Computed values

formula & symmetry & system & theory & remark & result & experiment \\
\hline
HgK$_2$Rb$_2$As$_2$ & R$\bar{3}$m & - & HSE06 & - & computed energy band gap 1.29 eV & - \\
Pt$_2$SrBa$_2$ & C2/m & - & r²SCAN & - & reflectance dip wavelength 630 nm; reflectance R(λ$_{dip}$) 34 % & - \\
C$_{14}$H$_{13}$AuClN$_3$ & P$\bar{1}$ & - & r²SCAN+rVV10 & - & number of electrons in occupied 2p states per N atom 3.3; occupied N 2p band center relative to the valence band maximum -4.82 eV; number of electrons in occupied 1s states per H atom 0.7; occupied H 1s band center relative to the valence band maximum -5.48 eV; number of electrons in occupied 5d states per Au atom 9.5; occupied Au 5d band center relative to the valence band maximum -1.95 eV & - \\
Fe$_2$Ba$_2$N$_3$ & Cmce & - & r²SCAN & - & worst-axis ρ$_{0λ}$ 145 ×10⁻¹⁶ Ω m² & - \\
HfAl$_2$Sr$_3$O$_9$ & P$\bar{3}$m1 & - & r²SCAN & - & bare intraband plasma frequency ħω_p 1.88 eV; smallest principal Drude plasma energy ħω_p 1.62 eV; lowest bulk plasmon energy 1.43 eV; transparency bandwidth above the plasmon resonance 5.03 eV; α$_s$ (opaque sample) 71 %; visible light transmittance of a 10 nm film 95 % & - \\
C18H14O2S2 & P-1 & - & r²SCAN+rVV10 shifted to the HSE06 gap & - & direct absorption onset at α = 10 μm⁻¹ 1.62 eV; theoretical maximum power conversion efficiency of a 0.5 μm thick solar cell from direct absorption 22.6 % & - \\
LiRbCN$_2$ & P2/c & - & r²SCAN & - & distance between the nearest carbon and nitrogen atoms 1.23 angstrom; distance between the nearest lithium and nitrogen atoms 2.10 angstrom; distance between the nearest rubidium and nitrogen atoms 2.97 angstrom & - \\
Ir$_5$Ru$_2$Ni$_2$ & P$\bar{1}$ & - & r²SCAN & - & bare intraband plasma frequency ħω_p 4.72 eV; smallest principal Drude plasma energy ħω_p 4.41 eV; localised surface plasmon Q factor (−ε$_1$/ε$_2$) for 633 nm light 0.78; α$_s$ (opaque sample) 21 %; visible light transmittance of a 10 nm film 9 %; spectral width of the hyperbolic regime 0.00 eV & - \\
Zr$_3$MgN & Pm$\bar{3}$m & - & r²SCAN & - & enthalpy of formation -0.80 eV per atom & - \\
Zn$_{16}$AgY$_2$ & R3m & - & r²SCAN & - & Bader volume averaged over Y sites 16.4 Å³; Bader volume averaged over Ag sites 18.7 Å³; Bader volume averaged over Zn sites 15.3 Å³ & - \\
Sr2RuIrIn4 & Amm2 & 99Ru Mössbauer spectrum & r²SCAN & - & Ru IS vs. Ru metal -0.42 mm/s; signed quadrupole coupling constant (QCC) of Ru -0.40 mm/s; principal component of the electric field gradient at the ruthenium site -5.20 ×10²¹ V/m²; (V$_{xx}$ − V$_{yy}$)/V$_{zz}$ at the Ru site 0.14 & - \\
LaBaON & Pmc2$_1$ & - & r²SCAN & - & m$_e$* 0.44 m_e & - \\
CuPt$_6$Co & Fm$\bar{3}$m & - & r²SCAN & - & ε$_2$^inter(3 eV) 12; ε$_2$^inter(5 eV) 4.9 & - \\
TiSe$_2$ & R$\bar{3}$m & - & r²SCAN+rVV10 & metallic, and in good metals electrons carry most of the heat & Pugh's ratio B/G 2.00; longitudinal acoustic velocity 3.39 km s⁻¹; transverse sound velocity 1.86 km s⁻¹; average sound velocity 2.07 km s⁻¹; Debye characteristic temperature 217 K; minimum lattice thermal conductivity 0.49 W/mK & TiSe2 (hexagonal layered, charge density wave state, P-3m1): Debye temperature 220 K (ceramic, calorimetric, low-temperature heat capacity fit) \\
PtNiTe$_2$ & P3m1 & - & r²SCAN+rVV10 & - & ε$_2$^inter(3 eV) 9.1; ε$_2$^inter(5 eV) 5.9 & - \\
Ga$_5$La$_{10}$Br$_4$ & I4/mcm & - & r²SCAN+rVV10 & - & ε$_2$^inter(0.5 eV) 33; ε$_2$^inter(0.75 eV) 31; ε$_2$^inter(1 eV) 28; ε$_2$^inter(1.25 eV) 23; ε$_2$^inter(1.5 eV) 21; ε$_2$^inter(2 eV) 18 & - \\